According to PBEsol, Fe3CoPdNi in No. 38 (ε_[001] = -0.75%, uniaxial) has a longest distance from Pd to its first shell of neighbours of 2.589 Å and a mean transverse strain of 0.306 %.
According to MACE-MPA-0 (machine-learned potential), MgGeO3 in C2/m has a bulk modulus of 120 GPa. Measurements on MgGeO3 (ilmenite, R-3) find a bulk modulus of 195 GPa (powder, isothermal, diamond anvil cell XRD).
At the r2SCAN level, TiNi2Cu in No. 225 shows a density of states within about 0.2 eV of the Fermi level of 0.869 states/eV per atom and a mean Fermi velocity of 3.519 10⁵ m/s.
According to PBEsol, Ba2TiSnO6 in P4/mmm (-2% biaxial strain in the (110) plane) (remark: doubtful) has a hole mass (harmonic mean over directions) of 1.101 m_e.
According to PBEsol, ZnCdIn4Se8 in C2 (-0.5% uniaxial strain along [001]) has a volume of 27.3 Å³ per atom.
According to GFN1-xTB (tight binding), GaB5N4P2 in No. 38 has a lowest optical phonon at the zone centre (negative if imaginary) of -247.5 cm⁻¹.
At the LDA level, osmium (Os) in No. 194 (at a pressure of 7.5 GPa) shows a volume of 13.4 Å³ per atom. In experiments on Os (P63/mmc) at ambient pressure, the volume is 13.99 Å³/atom (diffraction).
At the SevenNet-l3i5 (machine-learned potential) level, fcc cobalt (ε_[111] = +0.5%, uniaxial) shows a volume of 11.0 Å³ per atom. In the lab, unstrained Co (Fm-3m) shows a volume of 11.13 Å³/atom (diffraction).